According to DFT-LDA, cubic SrTiO3 in Pm-3m (-1.6% biaxial strain in the (001) plane) has a cell volume per atom of 11.3 Å³/atom. Measurements on unstrained SrTiO3 (Pm-3m) find a volume of 11.91 Å³/atom (diffraction). At the GW (G0W0@PBE) level, rock-salt magnesium selenide shows a theoretical energy gap of 2.97 eV. Measurements on MgSe (zinc blende, F-43m) find a band gap of 4.05 eV (300 K). At the r2SCAN meta-GGA level, FeBi$_{2}$ScO$_{6}$ in C2/m shows a net spin moment of 0.49 μB per atom. At the SevenNet-l3i5 (machine-learned potential) level, Cu$_{3}$LiO$_{2}$ in R$\bar{3}$m shows a softest optical mode frequency at q = 0 (negative if unstable) of 54.01 cm⁻¹.